First-principles data

LiVNBr (P-6m2) by DFT (LDA) => N(E) within ~0.2 eV of E_F 0.521 states/eV per atom, electron spin polarization in an energy window around E_F -15.66 %, highest spin magnetic moment among all atomic sites 0.735 Bohr magnetons
Mn₄InAlB₄ (#65) by AM05 => computed electronic band gap 0.00 eV
Ga₂Se₂Te, two-dimensional structure by DFT (LDA) => workfunction 5.51 eV
LaScAl₂O₆ (#164), using the LaYAl₂O₆ cell parameters by DFT-PBE => computed smallest direct gap 3.569 eV
InSnTe₂ (#123), +1% equibiaxial strain in (001), other strain components zero by DFT-PBEsol => minimum optical phonon frequency ω_min at the Γ point (imaginary modes negative) 29.83 cm⁻¹
BaCu₃Ga₄ (#123), +0.5% equibiaxial strain in (001) by DFT-PBE => mean atomic volume 19.5 Å3/atom
TiBiFe₂O₆ (#146) by DFT-PBEsol => N(E) within ~0.2 eV of E_F 0.778 states/eV per atom, electron spin polarization in an energy window around E_F 17.91 %, highest spin magnetic moment among all atomic sites 3.540 Bohr magnetons
beta-Si₃N₄ (#176), +1% equibiaxial strain in (10-10) by GFN1-xTB (tight binding) => average electron effective mass 1.30 mₑ; vs measured: Si3N4 (amorphous): electron mass = 0.5 m_e (film, approximate value)
2H-InAs by GFN1-xTB (tight binding) => mean atomic volume 28.1 Å3/atom; vs measured: InAs (F-43m): volume = 27.79 Å³/atom (diffraction)
Hf₃Nb (#25) by DFT (r2SCAN) => computed electronic band gap 0.00 eV; vs measured: Hf0.75Nb0.25 (alloy): band gap = 0 eV (a metal, no gap)
InGa₂AlSe₄ (#156), -1% equibiaxial strain in (0001) by DFT (LDA) (remark: doubtful) => average electron effective mass 0.44 mₑ
PbCuPF (#123) by DFT-PBE => mean atomic volume 19.6 Å3/atom
Mg₃Al₂O₆ (#160) by DFT-PBEsol => average electron effective mass 0.34 mₑ
Be3ZnO3Se (Pm), on the lattice of Be3ZnO3S by DFT-PBEsol => average nearest-neighbor distance 1.712 Å, average nearest-neighbor distance at the 4-coordinate Se site 2.195 Å
Hf₃Zr₂S₁₀ (#164) by PBE+D3(BJ) (remark: without LO-TO splitting) => top zone-centre optical mode 350 cm⁻¹
InAlSb₂ (#8) by DFT-PBEsol => formation energy from the elements -0.08 eV/atom